Calculated properties

Within GGA-PBEsol, Al5AsSb4 in R3m (remark: without LO-TO splitting) is found to have a top zone-centre optical mode of 353 1/cm.

CaIrO3-type MgSiO3 ([010], [100] shear strain component = +1.12%) was studied in r²SCAN (remark: without LO-TO splitting), where its top zone-centre optical mode equals 829 1/cm. Measurements on unstrained MgSiO3 (R-3) find a highest zone-centre phonon of 802 cm⁻¹ (powder, 293 K, Raman spectroscopy).

Within GGA-PBEsol, In4Bi in P-3m1, #164 (+0.8% uniaxial deformation along [1-100]) (remark: without LO-TO splitting) is found to have a top zone-centre optical mode of 117 1/cm.

LaCuAl2Ga in I4mm, #107 ((001) in-plane biaxial strain of +3%) was studied in r²SCAN (remark: without LO-TO splitting), where its top zone-centre optical mode equals 280 1/cm.

rock-salt MgSe in Fm-3m was studied in GGA-PBEsol (remark: without LO-TO splitting), where its top zone-centre optical mode equals 190 1/cm.

Within GGA-PBEsol, RuPd2NiGe2 in P-4m2 (remark: without LO-TO splitting) is found to have a top zone-centre optical mode of 286 1/cm.

Within r²SCAN, TiTaMo2Ge2 in P4mm (remark: without LO-TO splitting) is found to have a top zone-centre optical mode of 274 1/cm.

Within HSE, TiNiZnIn in F-43m, #216 (remark: without LO-TO splitting) is found to have a top zone-centre optical mode of 229 1/cm.

Al4PAs2Sb in Pmm2, #25 was studied in r²SCAN (remark: without LO-TO splitting), where its top zone-centre optical mode equals 419 1/cm.

Within GGA-PBEsol, AgInTe2 in P-4m2, #115 (remark: without LO-TO splitting) is found to have a top zone-centre optical mode of 171 1/cm. In the lab, AgInTe2 (I-42d) shows a highest zone-centre phonon of 168 cm⁻¹ (far-infrared reflectivity).

Ba2SrNSb in P4/mmm, #123 was studied in PET-MAD-S 1.6+D3(BJ) (machine-learned potential) (remark: without LO-TO splitting), where its top zone-centre optical mode equals 146 1/cm.

Within r²SCAN, GaSbNP in P3m1 (remark: without LO-TO splitting) is found to have a top zone-centre optical mode of 581 1/cm.

Within MACE-MPA-0 (machine-learned potential), rock-salt ZrN (remark: without LO-TO splitting) is found to have a top zone-centre optical mode of 413 1/cm.

Within GGA-PBEsol, tetragonal AgInSe2 (+1.5% biaxial strain in (110), no Poisson relaxation) (remark: without LO-TO splitting) is found to have a top zone-centre optical mode of 194 1/cm. In the lab, unstrained AgInSe2 (I-42d) shows a highest zone-centre phonon of 219 cm⁻¹ (single crystal, polarised far-infrared reflectivity at room temperature).

Within r²SCAN, Sn3Pb3Si2 in P3m1, #156 (remark: without LO-TO splitting) is found to have a top zone-centre optical mode of 408 1/cm.

Within GGA-PBEsol, Lu3TlC in Pm-3m, #221 (remark: without LO-TO splitting) is found to have a top zone-centre optical mode of 386 1/cm.